Simulation summary

| Formula | Space group | System | Functional | V/N [A^3/atom] | experimental value |
|---|---|---|---|---|---|
| Hf2VNiSi4 | Pm | - | PET-OMat-S (machine-learned potential) | 16 | - |
| berlinite (AlPO4) | P3121 | at 10 GPa | PET-OMat-S (machine-learned potential) | 11 | AlPO4 (P3121) at ambient pressure: volume 12.89 Å³/atom (diffraction) |
| MnPdNi6 | #123 | - | PBEsol | 11 | - |
| Mg4Zn3O7 | #166 | - | PBE | 10 | - |
| CoTe (cobalt(II) telluride) | #194 | - | r2SCAN | 17 | - |
| monoclinic gallium oxide | - | under biaxial strain of +3% in the (001) plane | MACE-MPA-0 (machine-learned potential) | 11 | unstrained Ga2O3 (C2/m): volume 10.44 Å³/atom (273 K, diffraction) |
| SnGeHf2O8 | #35 | at a pressure of 4 GPa | PET-OMat-S (machine-learned potential) | 12 | - |
| ordered Zr0.25Ti0.75O2 | #1 | under biaxial strain of +0.5% in the (001) plane | LDA | 12 | - |
| ordered Sc0.875In0.125N | #10 | at a pressure of 3 GPa | PET-OMat-S (machine-learned potential) | 12 | - |
| Hf3NbO8 | Pmm2 | - | MACE-MPA-0 (machine-learned potential) | 11 | - |
| B1 sodium fluoride | - | - | CHGNet 0.3.0 (machine-learned potential) | 13 | volume 12.44 Å³/atom (303 K, diffraction) |
| TiAl (titanium aluminide) | #187 | under biaxial strain of +2% in the (0001) plane | LDA | 16 | - |
| Sr2TiIrO6 | #123 | - | r2SCAN | 12 | - |
| δ′-dititanium nitride | #141 | under biaxial strain of +1.5% in the (001) plane | GFN1-xTB (tight binding) | 12 | unstrained Ti2N (I41/amd): volume 12.58 Å³/atom (diffraction) |
| Ge2BiSb3Te8 | R3m | +1.5% biaxial strain in the (0001) plane | rev-vdW-DF2 | 32 | - |
| ordered InP0.5As0.5 | #160 | under biaxial strain of -3% in the (0001) plane | PBEsol | 26 | - |
| 4Hb-tantalum diselenide | - | under biaxial strain of -2.4% in the (0001) plane | PBE+D3(BJ) | 20 | unstrained TaSe2 (P63/mmc): volume 21.67 Å³/atom (diffraction) |
| WMoO6 | P4cc | -0.5% biaxial strain in the (100) plane | PBE | 14 | - |
| PbSn4S5 | #139 | under uniaxial strain of +2% in the [001] direction | MACE-MPA-0 (machine-learned potential) | 26 | - |
| Cd5S2SeTe2 | I-4m2 | -2.4% uniaxial strain along [001] | SevenNet-l3i5 (machine-learned potential) | 31 | - |
| pyrochlore La2Hf2O7 | Fd-3m | - | PET-MAD-S 1.6 (machine-learned potential) | 14 | - |
| ice VIII (H2O) | I41/amd | +0.5% biaxial strain in the (001) plane | PBE+D3(BJ) | 6 | unstrained H2O (I41/amd): volume 6.20 Å³/atom (diffraction) |
| ordered PbSe0.25Te0.75 | #166 | under biaxial strain of -1.2% in the (0001) plane | LDA | 31 | - |
| WO3 (tungsten trioxide) | #129 | under uniaxial strain of +1.5% in the [001] direction | PW91 | 14 | unstrained WO3 (P4/nmm): volume 13.83 Å³/atom (diffraction) |